Computed values

formula & space group & case & theory & remark & result & lab value \\
\hline
CdP$_{4}$STl$_{4}$ & R3m, No. 160 & at 0.5 gigapascals & r2SCAN & without LO-TO splitting & highest zone-center phonon 310 cm-1 & - \\
AlGaSb$_{2}$ & R3m, No. 160 & - & B3PW91 & doubtful: it includes the strain energy of another functional's geometry & energy relative to the P-4m2 structure -3.51 meV/atom & - \\
GaYZn & P6$_{3}$mc, No. 186 & - & PBEsol & without LO-TO splitting & highest zone-center phonon 221 cm-1 & - \\
AsAu$_{2}$Cs$_{3}$KP & Pm, No. 6 & ε$_{biax}$ = -2% in the (001) plane & PBEsol & - & volume 32 Å³/atom & - \\
CaO$_{2}$V & R-3m, No. 166 & - & HSE06 & not the ground state & lowest optical phonon at the zone centre (negative if imaginary) 208.7 cm⁻¹ & - \\
wurtzite OZn & - & - & Tersoff (force field) & - & volume 12 Å³/atom & volume 11.90 Å³/atom (298 K, diffraction) \\
half-Heusler AlGeLi & - & - & PET-OMAD-S (machine-learned potential) & - & formation energy -0.3 eV/atom & - \\
BiKLi$_{2}$S$_{4}$ & I-42m, No. 121 & - & r2SCAN+D4 & - & calculated smallest direct gap 1.323 eV & - \\
CGe$_{3}$PbSi$_{3}$ & Pmm2, No. 25 & - & LDA & - & lowest optical phonon at the zone centre (negative if imaginary) 84.87 cm⁻¹ & - \\
As$_{12}$BaCa & Pm, No. 6 & - & PBEsol & - & volume 23 Å³/atom & - \\
Cu$_{2}$RuW & Cmcm, No. 63 & - & PBEsol & without LO-TO splitting & highest zone-center phonon 248 cm-1 & - \\
NbZn$_{3}$Zr$_{2}$ & P4/mmm, No. 123 & - & r2SCAN & - & density of states within about 0.4 eV of the Fermi level 0.622 states/eV per atom; highest zone-centre vibration of the computed cell 235.9 cm⁻¹ & - \\
Sb$_{2}$Sc$_{3}$ & R-3m, No. 166 & - & r2SCAN & without LO-TO splitting & highest zone-center phonon 287 cm-1 & - \\
Hf3NbPd2 & P4mm & - & PBEsol & - & volume 18 Å³/atom & - \\
Al$_{3}$As$_{2}$Ga$_{2}$P$_{3}$ & Imm2, No. 44 & - & PBEsol & without LO-TO splitting & highest zone-center phonon 427 cm-1 & - \\
Ge$_{2}$O$_{7}$ScY & C2, No. 5 & - & HSE06 & - & lowest optical phonon at the zone centre (negative if imaginary) 98.54 cm⁻¹ & - \\
BaCuSn$_{3}$ & I4mm, No. 107 & ε$_{biax}$ = +1% in the (100) plane & r2SCAN & without LO-TO splitting & highest zone-center phonon 160 cm-1 & - \\
CaGeZn & P6$_{3}$/mmc, No. 194 & - & PBEsol & - & density of states within about 0.2 eV of the Fermi level 0.201 states/eV per atom; Drude plasma energy (mean over directions) 1.718 eV; Drude plasma energy (in the basal plane) 1.968 eV; Drude plasma energy (along c) 1.052 eV; resistivity times mean free path, ρλ (mean over directions) 82.01 10⁻¹⁶ Ω m²; resistivity times mean free path, ρλ (in the basal plane) 73.28 10⁻¹⁶ Ω m² & - \\
Br$_{6}$PdTl$_{2}$ & Fm-3m, No. 225 & - & B1WC & without LO-TO splitting & highest zone-center phonon 275 cm-1 & - \\
AsBa$_{2}$HgSb & P2$_{1}$/m, No. 11 & - & vdW-DF3-opt2 & doubtful: it includes the strain energy of another functional's geometry & formation energy -0.9 eV/atom & - \\
I$_{2}$Li$_{6}$OS & Fm-3m, No. 225 & - & SCAN+rVV10 & - & volume 17 Å³/atom & - \\
LuNb$_{2}$O$_{8}$Y & I-4, No. 82 & - & TASK & - & calculated band gap 4.9 eV & - \\
vacancy-ordered double perovskite Cl$_{6}$Cs$_{2}$Pb & Fm-3m, No. 225 & - & PBEsol & - & calculated band gap 1.4 eV & - \\
BiP$_{4}$Sb$_{3}$Se$_{4}$ & P1, No. 1 & - & rVV10 & doubtful & hole mass (harmonic mean over directions) 0.588 m_e & - \\